{"formula": "tetragonal Mg2Sc", "sg": "P4/nmm", "xc": "r2SCAN meta-GGA", "energy of formation [eV/atom]": 0.0}
{"formula": "Pd(111)-supported Ag3Pd at a temperature of 150 °C", "xc": "RPBE harmonic vibrations", "M-CO stretch of atop CO [cm⁻¹]": 425}
{"formula": "Pd9P", "sg": "P-62m", "xc": "r2SCAN meta-GGA", "energy of formation [eV/atom]": -0.2}
{"formula": "trigonal Ga3InSe4", "sg": "P3m1", "xc": "r²SCAN+rVV10", "energy of formation [eV/atom]": -0.7}
{"formula": "crystal of CuI grown under hydrogen at 10^0 bar, anion share 0.4 and a temperature of 350 °C, with sulfur doping of 10^15.5 per cm³", "xc": "HSE (33% exact exchange) defect energies in mass action", "remark": "hydrogen from H2 or its compound with the anion, whichever gives it the lower chemical potential", "log10 of the holes per cm³": 18.46, "log10 of the compensating charge per cm³": 15.16, "log10 of the solubility per cm³": 19.55, "supersaturation [eV]": -0.539}
{"formula": "monoclinic tungsten dioxydichloride", "sg": "Cc", "xc": "r²SCAN+rVV10", "energy of formation [eV/atom]": -1.8, "experimental value": "WO2Cl2 (phase not stated): formation enthalpy = -187.2 kcal/mol"}
{"formula": "monoclinic MgSiI4", "sg": "P2/c", "xc": "G0W0@r²SCAN", "computed band gap by G0W0 [eV]": 3.32}
{"formula": "monoclinic TaLaC2", "sg": "C2/m", "xc": "r2SCAN meta-GGA", "energy of formation [eV/atom]": -0.4}
{"formula": "tetragonal anhydrous magnesium chloride", "sg": "I-42d", "xc": "r²SCAN+U, scaled to measurement", "energy of Mn²⁺'s emission from r2SCAN+U [eV]": 2.40}
{"formula": "tetragonal PdHf2(103)", "sg": "I4/mmm", "xc": "r²SCAN+rVV10", "work function [eV]": 4.1}
{"formula": "CdRh2O4", "sg": "Fd-3m", "xc": "r2SCAN meta-GGA", "density [g/cm³]": 7.46, "energy above competing phases [meV/atom]": -53, "cohesive energy [eV/atom]": 4.36}
{"formula": "BiHg4S2Cl5", "sg": "P21", "case": "(10-1) surface", "xc": "r²SCAN+rVV10", "semilocal electron affinity [eV]": 3.98, "semilocal ionisation energy [eV]": 6.78}
{"formula": "hexagonal In3Y5", "sg": "P63/mcm", "xc": "GGA-PBE", "density [g/cm³]": 5.56, "energy above competing phases [meV/atom]": 19, "cohesive energy [eV/atom]": 3.91, "states at Fermi level [per eV per atom]": 1.39}
{"formula": "orthorhombic TiLi2Cs2O4", "sg": "Ibam", "xc": "r2SCAN meta-GGA", "density [g/cm³]": 4.38, "energy above competing phases [meV/atom]": 51, "cohesive energy [eV/atom]": 4.66}
{"formula": "orthorhombic NiCaGe", "sg": "Pnma", "xc": "r2SCAN meta-GGA", "volume [Å³/atom]": 20}
{"formula": "rhombohedral IGZO", "sg": "R3m", "xc": "r2SCAN meta-GGA", "bulk modulus [GPa]": 181}
{"formula": "hexagonal ZnKP(11-22)", "sg": "P63/mmc", "xc": "r²SCAN+rVV10", "surface energy [J/m2]": 0.7}
{"formula": "orthorhombic Al3Mo12Si", "sg": "Pmmm", "xc": "r2SCAN meta-GGA", "energy of formation [eV/atom]": -0.3}
{"formula": "orthorhombic copper aluminium disulphide", "sg": "Pmc21", "xc": "r²SCAN+rVV10", "volume [Å³/atom]": 18, "experimental value": "CuAlS2 (I-42d): volume = 18.38 Å³/atom (diffraction)"}
{"formula": "tetragonal TlNa3I4", "sg": "I4/mmm", "xc": "HSE06 hybrid DFT", "computed band gap [eV]": 2.9}
{"formula": "Heusler FeCo2Ge", "sg": "Fm-3m", "xc": "r2SCAN meta-GGA", "volume [Å³/atom]": 12}
{"formula": "tetragonal beryllium dihydroxide(100)", "sg": "P-4m2", "xc": "r²SCAN+rVV10", "remark": "perhaps lowered by a distortion", "surface energy [J/m2]": 0.4}
{"formula": "CsLaRh4Ge4", "sg": "P4/nmm", "xc": "r2SCAN meta-GGA", "volume [Å³/atom]": 22}
{"formula": "trigonal RhRu2P2", "sg": "P-3m1", "xc": "r2SCAN meta-GGA", "density [g/cm³]": 8.81, "energy above competing phases [meV/atom]": -13, "cohesive energy [eV/atom]": 5.63, "states at Fermi level [per eV per atom]": 0.24}